Simulation summary

Mg3CdF8 [Pmmm, #47] was studied in LDA, where its formation energy from the elements equals -3.26 eV/atom.
TaGeSi [Pmc21, #26] was studied in PET-OMAD-S (machine-learned potential), where its formation energy from the elements equals -0.37 eV/atom.
Within GGA-PBEsol, an ultrathin sheet of Mg2Br3Cl is found to have an IP of 6.65 eV.
WC-type NbN [P-6m2] (at 9 GPa) was studied in GGA-PBEsol, where its volume per atom equals 10.3 A^3/atom. Experiment gives NbN (P-6m2) at ambient pressure a volume of 10.44 Å³/atom (diffraction).